GaInNAs in Pm | PBE | lattice constant a: 6.595 Å | lattice constant b: 3.761 Å | lattice constant c: 12.82 Å | density: 5.802 g/cm³ | mean distance to the nearest neighbour: 2.186 Å | β of the conventional cell: 100.2 °
In4Se3S in P3m1, P3m1 order with 17% unlike pairs | PBE+D3(BJ) | lattice constant a: 3.987 Å | lattice constant c: 16.42 Å | density: 5.350 g/cm³ | mean distance to the nearest neighbour: 2.624 Å
Ti3Ta3Ru4Cu2 in P-3m1, -2.4% biaxial strain in the (0001) plane | r2SCAN | lattice constant a: 4.271 Å | lattice constant c: 11.05 Å | density: 11.58 g/cm³ | mean distance to the nearest neighbour: 2.615 Å | shortest distance from Ti to its first shell of neighbours: 2.582 Å | longest distance from Ti to its first shell of neighbours: 3.118 Å
LuYF$_6$ in P2/m | PBEsol | lattice constant a: 4.293 Å | lattice constant b: 3.886 Å | lattice constant c: 6.730 Å | density: 5.588 g/cm³ | β of the conventional cell: 90.01 °
Na$_5$AsF$_2$ in P4/mmm, at 12 GPa | PBE+D3(BJ) | lattice constant a: 4.251 Å | lattice constant c: 6.661 Å | density: 3.144 g/cm³ | mean distance to the nearest neighbour: 2.227 Å | mean distance from the As site to its 12 nearest neighbours: 2.882 Å
GeSiO$_4$ in P2, -1% uniaxial strain along [001] | r2SCAN | lattice constant a: 5.537 Å | lattice constant b: 4.963 Å | lattice constant c: 8.506 Å | density: 3.510 g/cm³ | mean distance to the nearest neighbour: 1.651 Å | shortest distance from O to its first shell of neighbours: 1.616 Å
GaBAsSb in Pmm2 | PBE | lattice constant a: 3.835 Å | lattice constant b: 3.886 Å | lattice constant c: 5.661 Å | density: 5.457 g/cm³ | mean distance to the nearest neighbour: 2.310 Å | shortest distance from As to its first shell of neighbours: 2.232 Å
B-diniobium pentoxide, -1% uniaxial strain along [010] | PBE | lattice constant a: 12.91 Å | lattice constant b: 4.892 Å | lattice constant c: 5.654 Å | density: 5.091 g/cm³ | mean distance to the nearest neighbour: 1.864 Å | shortest distance from Nb to its first shell of neighbours: 1.807 Å [expt.: Nb2O5 (C2/c): a = 12.73 Å (crystal structure determination, on the paper's own axes); unstrained Nb2O5 (B, C2/c): density 5.29 g/cm³ (X-ray)]
sulvanite-type copper vanadium telluride in P$\bar{4}$3m | PBEsol | lattice constant a: 5.801 Å | density: 6.396 g/cm³ | mean distance to the nearest neighbour: 2.535 Å [expt.: a = 5.859 Å (powder)]
rhombohedral caesium lead fluoride | PBEsol | lattice constant a: 6.831 Å | lattice constant c: 16.11 Å | density: 6.078 g/cm³ | mean distance to the nearest neighbour: 2.486 Å [expt.: a = 6.85, c = 16.12 Å (neutron powder diffraction); CsPbF3 (Pm-3m): density 6 g/cm³]
magnesium titanium trioxide in C2/m, +3% biaxial strain in the (001) plane | PBEsol | lattice constant a: 11.50 Å | lattice constant b: 3.025 Å | lattice constant c: 6.445 Å | density: 3.706 g/cm³ | mean distance to the nearest neighbour: 1.906 Å | shortest distance from O to its first shell of neighbours: 1.764 Å [expt.: unstrained MgTiO3 (hexagonal, R-3): density 3.85 g/cm³ (298 K)]
PtMnTe$_2$ in Imm2 | PBEsol | lattice constant a: 4.110 Å | lattice constant b: 10.96 Å | lattice constant c: 7.502 Å | density: 9.927 g/cm³ | mean distance to the nearest neighbour: 2.736 Å | shortest distance from Mn to its first shell of neighbours: 2.694 Å
Sn$_2$Ge$_5$Si in P3m1, +1.5% uniaxial strain along [0001] | PBEsol | lattice constant a: 4.136 Å | lattice constant c: 13.79 Å | density: 5.110 g/cm³ | mean distance to the nearest neighbour: 2.499 Å | shortest distance from Ge to its first shell of neighbours: 2.440 Å | longest distance from Ge to its first shell of neighbours: 2.684 Å
Al$_5$As$_4$Sb in I$\bar{4}$m2, +1% biaxial strain in the (001) plane | PBEsol | lattice constant a: 4.132 Å | lattice constant c: 28.52 Å | density: 3.795 g/cm³ | mean distance to the nearest neighbour: 2.497 Å | shortest distance from Al to its first shell of neighbours: 2.482 Å | longest distance from Al to its first shell of neighbours: 2.623 Å
Pb$_6$S$_5$Se in C2/m, -1.5% biaxial strain in the (001) plane | r2SCAN | lattice constant a: 18.25 Å | lattice constant b: 4.186 Å | lattice constant c: 8.584 Å | density: 7.692 g/cm³ | mean distance to the nearest neighbour: 2.951 Å | shortest distance from Pb to its first shell of neighbours: 2.941 Å
GeSi$_2$ in P$\bar{3}$m1 | PBEsol | lattice constant a: 3.894 Å | lattice constant c: 9.521 Å | density: 3.422 g/cm³ | mean distance to the nearest neighbour: 2.362 Å | shortest distance from Si to its first shell of neighbours: 2.349 Å | longest distance from Si to its first shell of neighbours: 2.388 Å
InAl$_3$N$_2$As$_2$ in P3m1, P3m1 order with 33% unlike pairs | PBE | lattice constant a: 3.692 Å | lattice constant c: 12.13 Å | density: 4.332 g/cm³ | mean distance to the nearest neighbour: 2.092 Å
antimony(III) bromide in C2/m, -2.4% uniaxial strain along [100] | PBE+D3(BJ) | lattice constant a: 6.812 Å | lattice constant b: 12.21 Å | lattice constant c: 6.811 Å | density: 4.483 g/cm³ | mean distance to the nearest neighbour: 2.822 Å | shortest distance from Sb to its first shell of neighbours: 2.818 Å [expt.: unstrained SbBr3 (phase not stated): density 4.3 g/cm³ (298 K)]
Cd$_5$S$_3$SeTe in Imm2, at 8 GPa | PBE | lattice constant a: 4.190 Å | lattice constant b: 4.190 Å | lattice constant c: 28.81 Å | density: 5.679 g/cm³ | mean distance to the nearest neighbour: 2.514 Å
ZrMoN2 in R-3m | PBE | lattice constant a: 3.198 Å | lattice constant c: 15.04 Å | density: 8.051 g/cm³ | mean distance to the nearest neighbour: 2.228 Å
Zn$_7$MgO$_8$ in R3m | PBE | lattice constant a: 3.270 Å | lattice constant c: 63.97 Å | density: 5.128 g/cm³ | mean distance to the nearest neighbour: 2.000 Å
BiNaH$_6$ in R$\bar{3}$, +0.75% biaxial strain in the (0001) plane | PBE (remark: doubtful) | lattice constant a: 5.123 Å | lattice constant c: 14.83 Å
PbSnCs$_2$Cl$_3$Br$_3$ in Pm, at 1.5 GPa | PBE | lattice constant a: 7.760 Å | lattice constant b: 5.950 Å | lattice constant c: 7.768 Å | density: 4.343 g/cm³ | change in volume: -6.859 %
Ti$_3$ZrSi$_4$ in Pm, +0.75% biaxial strain in the (001) plane | PBEsol | lattice constant a: 5.094 Å | lattice constant b: 3.688 Å | lattice constant c: 6.554 Å | density: 4.682 g/cm³ | mean distance to the nearest neighbour: 2.508 Å | shortest distance from Si to its first shell of neighbours: 2.411 Å
h-boron nitride in P6$_3$/mmc, -0.8% uniaxial strain along [0001] | rev-vdW-DF2 | lattice constant a: 2.510 Å | lattice constant c: 6.495 Å | density: 2.326 g/cm³ | mean distance to the nearest neighbour: 1.449 Å | shortest distance from N to its first shell of neighbours: 1.449 Å | longest distance from N to its first shell of neighbours: 1.449 Å [expt.: unstrained BN (graphite-like, P63/mmc): density 2.25 g/cm³ (crystal specific gravity); unstrained BN (hexagonal, graphite-type, P63/mmc): a = 2.504, c = 6.6 Å]
NiCoF$_4$ in P2$_1$/c, -2.25% uniaxial strain along [010] | PBEsol | lattice constant a: 5.631 Å | lattice constant b: 4.537 Å | lattice constant c: 5.640 Å | density: 4.858 g/cm³ | mean distance to the nearest neighbour: 1.982 Å | shortest distance from Ni to its first shell of neighbours: 1.988 Å
Bi$_2$SbTe$_3$ in P$\bar{3}$m1, -0.8% biaxial strain in the (0001) plane | r2SCAN | lattice constant a: 4.718 Å | lattice constant c: 10.13 Å | density: 7.848 g/cm³ | mean distance to the nearest neighbour: 3.194 Å | shortest distance from Sb to its first shell of neighbours: 3.173 Å | longest distance from Sb to its first shell of neighbours: 3.173 Å
MoWO$_6$ in Fm$\bar{3}$m | PBEsol | lattice constant a: 7.595 Å | density: 5.697 g/cm³ | mean distance to the nearest neighbour: 1.894 Å
Ti2Ta2Si3Ge in Pmm2, +3.6% biaxial strain in the (001) plane | PBEsol | lattice constant a: 3.592 Å | lattice constant b: 7.916 Å | lattice constant c: 4.419 Å | density: 8.120 g/cm³ | mean distance to the nearest neighbour: 2.643 Å | shortest distance from Si to its first shell of neighbours: 2.615 Å
Ni$_2$PdTiSi$_4$ in Pm, -1% biaxial strain in the (001) plane | LDA | lattice constant a: 5.583 Å | lattice constant b: 2.924 Å | lattice constant c: 6.387 Å | density: 6.117 g/cm³ | mean distance to the nearest neighbour: 2.358 Å | shortest distance from Ti to its first shell of neighbours: 2.495 Å
ScNbS2Se2 in P3m1 | PBE+D3(BJ) | lattice constant a: 3.447 Å | lattice constant c: 11.78 Å | density: 4.933 g/cm³ | mean distance to the nearest neighbour: 2.542 Å
Cs2Mn3SnF12 in R-3m | PBE+U | lattice constant a: 7.719 Å | lattice constant c: 19.91 Å